Computed values

Formula & Space group & System & Method & Calculated band-gap energy [eV] & experimental value \\
\hline
orthorhombic Ta2NbV3Mn6 & Cmmm & - & HSE12 & 0.00 & - \\
orthorhombic TaW2Mo & Imm2 & - & HSEsol & 0.00 & - \\
monoclinic Bi2TlO4F & C2/m & on the lattice of Bi2InO4F & LDA & 1.69 & - \\
monoclinic ordered Mg0.25Hg0.5Zn0.25Se0.25Te0.75 & Cm & - & HISS & 1.14 & - \\
ZnNiCu & Imma & - & HSE06 & 0.00 & - \\
L10 MnNi & - & - & r2SCAN & 0.00 & MnNi (L1_0, P4/mmm): band gap = 0 eV (a metal, no gap) \\
orthorhombic Bi4TeSO12 & C222 & - & rMS-RPBEl & 2.08 & - \\
monoclinic Sc2CuAgSn2S6 & Cm & +2% uniaxial strain along [100], other dimensions held & CAM-B3LYP & 4.06 & - \\
monoclinic TaSe2H & Cm & - & DD-r2SCANH & 2.50 & - \\
rhombohedral ZrSi3C4 & R3m & on the lattice of TiSi3C4 & mBEEF & 1.43 & - \\
2H β-CuCNS & - & -1% biaxial strain in the (10-10) plane & HSE06 & 3.23 & unstrained CuCNS (P63mc): band gap = 3.6 eV \\
monoclinic Be2Ge2P3Bi & C2 & - & DD-r2SCANH & 0.75 & - \\
orthorhombic CrTe2 & Cmcm & - & HSE06 & 0.00 & - \\
orthorhombic Sc2YN3 & Cmcm & on the lattice of Sc2InN3 & HISS+SOC & 1.36 & - \\
cubic MgTi2O4 & Fd-3m & +3% biaxial strain in the (110) plane & HSE06 & 0.00 & - \\
tetragonal BaMg2Sb2 & I4/mmm & - & HSE06 & 0.91 & - \\
orthorhombic Sr2Ag2AsPO8 & Amm2 & - & r2SCAN+D3(BJ) & 2.15 & - \\
trigonal TlMgYCl6 & P312 & - & r2SCAN & 4.92 & - \\
tetragonal Mn3Co4Ge & I4/mmm & +1.6% biaxial strain in the (100) plane, other dimensions held & HSE06 & 0.00 & - \\
LiBiS2 & R-3m & +1.5% biaxial strain in the (0001) plane & evGW@r2SCAN & 2.15 & - \\
trigonal ordered Cd0.25Zn0.75S0.25Se0.75 & P3m1 & - & vdW-DF2 & 0.82 & - \\
cubic Zr3MnO & Pm-3m & - & PBEsol+U & 0.00 & - \\
tetragonal RbNaZnSe2 & I-4m2 & - & RS-DDH & 2.58 & - \\
cubic Y2CuIn & Fm-3m & - & HSE06 & 0.00 & - \\
Ge3Si5 & R3m & - & HSE12s+SOC & 0.85 & - \\
monoclinic Ba2Cu2HfS5 & C2/m & - & WC & 0.17 & - \\
MgCdO2 & R3m & +2.4% biaxial strain in the (0001) plane & HLE17 & 1.95 & - \\
hexagonal Mo4AuC2As & P-6m2 & - & LDA & 0.00 & - \\
trigonal ordered Cd0.5Hg0.25Zn0.25Te & P3m1 & - & r2SCAN+D3(BJ) & 0.66 & - \\
orthorhombic SiGe5 & Imm2 & - & HSEsol & 0.98 & - \\
monoclinic Hf2ZrS2Se4 & C2/m & - & HSE06+D3(BJ) & 1.25 & - \\
tetragonal Zr3HfCN3 & P4mm & - & HISS & 0.00 & - \\